| Formula | Symmetry | Case | experiment | Method | Remark | E_form [eV per atom] |
|---|---|---|---|---|---|---|
| Sn3Ge5S3Se5 | Pm | sheet, 1 layer | - | rev-vdW-DF2 | - | -0.3 |
| ordered ReMoS₂.₅Se₁.₅ | Pm | - | - | BLYP | doubtful: it includes the strain energy of another functional's geometry | -0.4 |
| ordered HgSe₀.₂₅Te₀.₂₅S₀.₅ | Pmm2 | - | - | PET-OMat-S (machine-learned potential) | - | -0.1 |
| ordered Ge₀.₃₇₅Si₀.₆₂₅ | Cm | - | - | PET-MAD-S 1.6 (machine-learned potential) | - | 0.1 |
| Mo3ReS8 | Pmm2 | - | - | DFT (LDA) | doubtful: it includes the strain energy of another functional's geometry | -0.9 |
| LiCo₃Fe₃Si₃Ge | R3m | - | - | WC | doubtful: it includes the strain energy of another functional's geometry | -0.4 |
| PdPtS₂ | I4₁22 | - | - | DFT (LDA) | - | -0.5 |
| ordered Hf₀.₅Zr₀.₅Al₃ | I4mm | - | - | DFT-PBEsol | - | -0.5 |
| Sn₂Si₂GeC₃ | Cm | - | - | DFT-PBE | - | 0.6 |
| Si₅Ge₂CSn₂ | Imm2 | - | - | DFT (r2SCAN) | doubtful: it includes the strain energy of another functional's geometry | 0.3 |
| InAlN2 | R3m | - | - | PET-MAD-S 1.6 (machine-learned potential) | - | -0.8 |
| IrTe2 | C2/m | - | - | DFT-PBEsol | doubtful | -0.2 |
| TiSe (titanium(II) selenide) | Pnma | - | TiSe (phase not stated): formation enthalpy = -222 kJ/mol (298.15 K, provisional value, uncertainty 42 kJ/mol, phase homogeneity range uncertain, calorimetry) | DFT (LDA) | doubtful: it includes the strain energy of another functional's geometry | -1.3 |
| CdPbO₂ | P2₁/m | - | - | SCAN | doubtful: it includes the strain energy of another functional's geometry | -1.1 |
| zinc-blende GaSb | F-43m | - | formation enthalpy = -41.7 kJ/mol (ZnS type, 298 K) | DFT-PBE | - | -0.2 |
| ordered Ta₀.₂₅Nb₀.₇₅As₁.₅P₀.₅ | Cm | - | - | MACE-MPA-0 (machine-learned potential) | - | -0.6 |
| ordered Al₀.₂In₀.₈As₀.₆Sb₀.₄ | Cm | - | - | PBE+D3(BJ) | doubtful: it includes the strain energy of another functional's geometry | -0.1 |
| BiSbSe₂Te | R3m | - | - | DFT (LDA) | - | -0.2 |
| alpha-Sr2VO4 | I4/mmm | - | - | AM05 | doubtful: it includes the strain energy of another functional's geometry | -2.9 |
| Y2O3 | R-3c | - | Y2O3 (Ia-3): formation enthalpy = -1905.3 kJ/mol (298 K) | SCAN | doubtful: it includes the strain energy of another functional's geometry | -3.9 |
| TiSnGe₄Si₂O₁₆ | Pmm2 | - | - | DFT (LDA) | doubtful: it includes the strain energy of another functional's geometry | -2.5 |
| Ba3SrSc2Nb2O12 | P4mm | - | - | DFT (LDA) | doubtful: it includes the strain energy of another functional's geometry | -3.4 |
| ordered Al₁.₅In₀.₅PO₅ | P1 | - | - | DFT-PBEsol | - | -2.6 |
| β-lithium orthophosphate | - | - | formation enthalpy = -2096 kJ/mol (powder, 298.15 K, evaluated thermochemical data) | DFT-PBE | doubtful: it includes the strain energy of another functional's geometry | -2.4 |
| ordered Si₀.₅Sn₀.₃₇₅Ge₀.₁₂₅ | Pm | - | - | PET-MAD-S 1.6 (machine-learned potential) | - | 0.1 |
| Cs2SnBr3I3 | Fmm2 | - | - | PBEsol+D3(BJ) | doubtful: it includes the strain energy of another functional's geometry | -1.5 |
| CuInTe2 | P3m1 | - | CuInTe2 (I-42d): formation enthalpy = -107.1 kJ/mol | PET-MAD-S 1.6 (machine-learned potential) | - | -0.3 |
| PdZnAl₄ | I422 | - | - | PET-OMAD-S (machine-learned potential) | - | -0.3 |
| TiSnSeS₃ | - | two-dimensional (2D) nanosheet | - | DFT-PBE | - | -0.7 |
| AgCuF₄ | P2₁/c | - | - | MS2 | doubtful: it includes the strain energy of another functional's geometry | -1.2 |
| ordered ZnSe₀.₂Te₀.₈ | R3m | - | - | SevenNet-0 (machine-learned potential) | - | -0.5 |
| 2H-WSSe | - | two-dimensional (2D) nanosheet, 1-layer slab | - | PET-OMAD-S (machine-learned potential) | doubtful: it includes the strain energy of another functional's geometry | -0.7 |